DFT results

Within PBEsol, TiRu2Al in Fm-3m (on the lattice of TiNi2Al) is found to have a DOS within ~0.2 eV of EF of 0.803 states/eV per atom, an average band velocity magnitude at EF of 3.664 10⁵ m/s, an orientationally averaged unscreened plasma frequency of 5.404 eV and a direction-averaged ρλ of 7.354 10⁻¹⁶ Ω m². Ti2NbAlC2 in P3m1 (at 12 GPa) was studied in r2SCAN, where its DOS within ~0.4 eV of EF equals 0.291 states/eV per atom. Within SevenNet-0 (machine-learned potential), Al7N2P3As2 in Cm (remark: without LO-TO splitting) is found to have a highest phonon wavenumber at q = 0 (without LO–TO splitting) of 529 cm⁻¹. Ba3SrNb2O9 in P63/mmc (at 4 GPa) was studied in CHGNet 0.3.0 (machine-learned potential), where its V/N equals 16.5 Å³/atom. When Ba3SrNb2O9 (P63/mmc) at ambient pressure is measured, the volume is 16.33 Å³/atom (diffraction). Ti4Nb3Al9 in P4/mmm (-3% isotropic strain within the (001) plane) was studied in PBEsol, where its unit-cell edge length a equals 5.431 Å, its cell parameter along the c axis equals 8.376 Å, its ρ_calc equals 4.793 g/cm³, its mean nearest-neighbor separation equals 2.711 Å, its shortest Ti–neighbor distance in the first coordination shell equals 2.715 Å and its maximum first-shell Ti–neighbour separation r_max equals 2.845 Å. When unstrained Ti4Nb3Al9 (P4/mmm) is measured, a = 5.607, c = 8.27 Å (X-ray diffraction). YScAlN3 in Amm2 (at 8 GPa) was studied in PBE0, where its calculated lowest direct bandgap equals 2.259 eV. Si4C3Ge in R3m was studied in rev-vdW-DF2, where its V/N equals 13.4 Å³/atom. Within r2SCAN, cubic RbPbI3 in Pm-3m is found to have a ρ_calc of 4.396 g/cm³, a mean nearest-neighbor separation of 3.430 Å, a unit-cell edge length a of 6.336 Å and an average of the 12 shortest interatomic distances from the Rb site of 4.480 Å. SrPbHf2O6 in Pmm2 was studied in PBE (remark: doubtful), where its mean nearest-neighbor separation equals 2.175 Å, its lattice parameter b equals 8.335 Å and its average of the 6 shortest interatomic distances from the Hf site equals 2.096 Å. PbHg3Zn2S6 in P3m1 was studied in GLLB-SC, where its calculated band gap Eg equals 1.10 eV. ordered CdS0.5Se0.5 in P3m1 (+1.5% uniaxial deformation along [0001]) was studied in PBE, where its V/N equals 28.1 Å³/atom. Within r2SCAN, SiO2 in I4/mmm (at 6 GPa) is found to have an electron effective mass m* of 0.63 m_e. Measurements on SiO2 (amorphous) find an electron mass of 0.5 m_e (film, tunnelling effective mass, thermally grown thin oxide, Fowler-Nordheim tunnelling). Within HSE06@PBE, 2H-ZnS (-2% isotropic strain within the (0001) plane) is found to have a calculated band gap Eg of 3.24 eV. Experiment gives unstrained ZnS (2H, P63mc) a band gap of 3.91 eV (2 K, gap at Gamma). Within PBEsol, Li7TaO6 in R3 (uniaxial strain ∥ [1-100]: +1.5%, transverse dimensions constant) is found to have a mean nearest-neighbor separation of 1.932 Å, a shortest Ta–neighbor distance in the first coordination shell of 1.987 Å and a maximum first-shell Ta–neighbour separation r_max of 2.037 Å. Within PET-OMAD-S (machine-learned potential), ordered Hg0.5Zn0.5Se in P3m1 is found to have a softest optical mode frequency at q = 0 (negative if unstable) of 31.41 cm⁻¹. rock-salt PbTe in Fm-3m (-0.5% isotropic strain within the (001) plane) was studied in PBEsol (remark: without LO-TO splitting), where its highest phonon wavenumber at q = 0 (without LO–TO splitting) equals 51 cm⁻¹. Experimentally, unstrained PbTe (Fm-3m) has a highest zone-centre phonon of 31.69 cm⁻¹ (300 K, zone-centre TO phonon). Ta2Mo2Co11Ni in Amm2 was studied in PBEsol, where its DOS within ~0.4 eV of EF equals 0.907 states/eV per atom, its spin polarization near the Fermi level equals -6.98 % and its largest single-site spin moment (m_max) equals 0.336 μB. Hf3Nb2S10 in I4/mmm was studied in SCAN, where its DOS within ~0.4 eV of EF equals 0.652 states/eV per atom. PbRuPAs in P3m1 was studied in LDA, where its DOS within ~0.2 eV of EF equals 0.590 states/eV per atom and its average band velocity magnitude at EF equals 4.891 10⁵ m/s. GeSSe in P3m1 was studied in r2SCAN+D3(BJ), where its formation energy equals -0.24 eV atom⁻¹. Within LDA, Ti3AlSi in Pm-3m is found to have a DOS within ~0.2 eV of EF of 0.862 states/eV per atom. ordered Cd0.5Zn0.5Te in P-4m2 (-0.8% uniaxial deformation along [001]) was studied in HSE06@PBE, where its calculated band gap Eg equals 1.47 eV. Within MACE-MPA-0+D3(BJ) (machine-learned potential), MgTaNbO6 in P42nm (+2.25% isotropic strain within the (001) plane) is found to have a V/N of 12.0 Å³/atom. CdI2-type TiBr2 in P-3m1 (lattice parameters set to TiTe2 values) was studied in PBE+D3(BJ) (remark: doubtful), where its ħω_p,c equals 0.591 eV and its ρλ figure of merit for c-axis transport equals 301.7 10⁻¹⁶ Ω m². Within SevenNet-l3i5+D3(BJ) (machine-learned potential), RbH8InN4 in P4/n is found to have a softest optical mode frequency at q = 0 (negative if unstable) of 36.06 cm⁻¹. Sr2Hf2SiCl5 in Immm (+0.5% biaxial strain in the (010) plane) was studied in PBEsol, where its maximum first-shell Si–neighbour separation r_max equals 2.539 Å and its strain perpendicular to the (010) plane equals -0.336 %. Within r2SCAN, ordered Ca0.5Sr0.5SnSe3 in Fm-3m is found to have a ρ_calc of 4.790 g/cm³, a mean nearest-neighbor separation of 2.847 Å, a unit-cell edge length a of 10.52 Å and a shortest Sn nearest-neighbor distance of 2.629 Å. Within LDA, CdSnS2 in R3m (-0.75% uniaxial deformation along [1-100]) is found to have a V/N of 25.3 Å³/atom. Within PBEsol, Ga2Al5As7 in C2 (+3% isotropic strain within the (100) plane) is found to have a V/N of 23.7 Å³/atom. Within LDA, MgZn5As4 in P-42m is found to have a calculated band gap Eg of 0.00 eV. CdZn2S2Te in P3m1 (+0.5% biaxial strain in the (11-20) plane) was studied in PBEsol, where its strain perpendicular to the (11-20) plane equals -0.478 %. Within PBE, PbSnTe2 in Pmma (-1% isotropic strain within the (001) plane) (remark: doubtful) is found to have a DOS within ~0.2 eV of EF of 0.094 states/eV per atom.